Computed values

formula	symmetry	system	theory	result	lab value
Ir-Fe-Cu compound Ir3Fe3Cu2	Cmmm	(001) biaxial strain, ε = -2.4%	PBEsol	unit-cell edge length a 6.929 angstrom; unit-cell edge length b 7.350 angstrom; lattice parameter c 3.821 angstrom; density ρ 14.87 g/cm3; ⟨d_NN⟩ 2.498 angstrom; minimum distance from Cu to its nearest neighbors 2.525 angstrom	-
Nb-Sn compound NbSn	I4/mmm	+0.8% [001] uniaxial strain	r2SCAN	unit-cell edge length a 3.455 angstrom; lattice parameter c 15.19 angstrom; density ρ 7.752 g/cm3; ⟨d_NN⟩ 2.881 angstrom; minimum distance from Sn to its nearest neighbors 2.921 angstrom; d_max from Sn to its first coordination shell 3.053 angstrom	-
ScB3N4	P-43m	ordered P-42m structure	HSE06	unit-cell edge length a 3.957 angstrom; density ρ 3.576 g/cm3; ⟨d_NN⟩ 1.689 angstrom	-
MoW2S4Te2	P3m1	-	rev-vdW-DF2	unit-cell edge length a 3.277 angstrom; lattice parameter c 20.14 angstrom; density ρ 7.509 g/cm3; ⟨d_NN⟩ 2.525 angstrom	-
Sr2Fe3O5 (strontium iron oxide)	Cmmm	ferromagnetic	r2SCAN	unit-cell edge length a 3.977 angstrom; unit-cell edge length b 19.70 angstrom; lattice parameter c 3.511 angstrom; density ρ 5.106 g/cm3; ⟨d_NN⟩ 2.100 angstrom	-
Re2Nb2S5Te3	P3m1	(0001) biaxial strain, ε = -1%	r2SCAN+D3(BJ)	unit-cell edge length a 3.338 angstrom; lattice parameter c 25.27 angstrom; density ρ 7.499 g/cm3; ⟨d_NN⟩ 2.530 angstrom; minimum distance from Re to its nearest neighbors 2.372 angstrom; d_max from Re to its first coordination shell 2.693 angstrom	-
Ti3W3Al2C4 (titanium tungsten aluminum carbide)	P3m1	+1.6% [0001] uniaxial strain	r2SCAN	unit-cell edge length a 2.995 angstrom; lattice parameter c 19.01 angstrom; density ρ 8.964 g/cm3; ⟨d_NN⟩ 2.235 angstrom; minimum distance from W to its nearest neighbors 2.110 angstrom; d_max from W to its first coordination shell 2.130 angstrom	-
Zn3Mg2S2O3	P1	-	HSE06	unit-cell edge length a 4.965 angstrom; unit-cell edge length b 5.971 angstrom; lattice parameter c 6.033 angstrom; density ρ 3.976 g/cm3; ⟨d_NN⟩ 2.054 angstrom	-
C9Fe3O9Te2	P-1	at 0.5 GPa	r2SCAN+rVV10	unit-cell edge length a 6.751 angstrom; unit-cell edge length b 9.068 angstrom; lattice parameter c 12.74 angstrom; density ρ 3.102 g/cm3; ⟨d_NN⟩ 1.344 angstrom; minimum distance from Fe to its nearest neighbors 1.732 angstrom	C9Fe3O9Te2 (P-1): a = 6.947 Å (crystal structure determination, on the paper's own axes)
GeSe3	P21/m	-	r2SCAN+rVV10	unit-cell edge length a 5.649 angstrom; unit-cell edge length b 3.914 angstrom; lattice parameter c 9.348 angstrom; density ρ 5.199 g/cm3; ⟨d_NN⟩ 2.405 angstrom; lattice angle β of the conventional cell 106.9 degrees	GeSe3 (amorphous): density 4.355 g/cm³ (293 K)
Zr2Si (zirconium silicide)	P4/nmm	-	r2SCAN	unit-cell edge length a 3.923 angstrom; lattice parameter c 7.654 angstrom; density ρ 5.936 g/cm3; ⟨d_NN⟩ 2.782 angstrom; minimum pair distance r_min around Zr sites 2.774 angstrom	Zr2Si (C16, I4/mcm): density 6 g/cm³
Ni-Cu compound Ni5Cu	P-6m2	-	r2SCAN	unit-cell edge length a 2.459 angstrom; lattice parameter c 12.25 angstrom; density ρ 9.242 g/cm3; ⟨d_NN⟩ 2.456 angstrom	-
Sc6SeTe8	P3m1	+2% biaxial strain in the (0001) plane	r2SCAN+rVV10	unit-cell edge length a 4.187 angstrom; lattice parameter c 29.93 angstrom; density ρ 5.003 g/cm3; ⟨d_NN⟩ 2.867 angstrom; minimum distance from Sc to its nearest neighbors 2.668 angstrom; d_max from Sc to its first coordination shell 3.071 angstrom	-
MnAu5	Pmmn	-	PBEsol	unit-cell edge length a 3.880 angstrom; unit-cell edge length b 8.767 angstrom; lattice parameter c 5.843 angstrom; density ρ 17.37 g/cm3; ⟨d_NN⟩ 2.807 angstrom; minimum distance from Mn to its nearest neighbors 2.801 angstrom	-
Ca2Rh3Pt	R-3m	at 2.5 GPa	r2SCAN	unit-cell edge length a 5.281 angstrom; lattice parameter c 13.10 angstrom; density ρ 9.194 g/cm3; ⟨d_NN⟩ 2.797 angstrom	-
Pt-In compound Pt7In3	C2/m	-1.6% [010] uniaxial strain	r2SCAN	unit-cell edge length a 14.70 angstrom; unit-cell edge length b 4.016 angstrom; lattice parameter c 5.752 angstrom; density ρ 17.20 g/cm3; ⟨d_NN⟩ 2.792 angstrom; minimum distance from In to its nearest neighbors 2.770 angstrom	-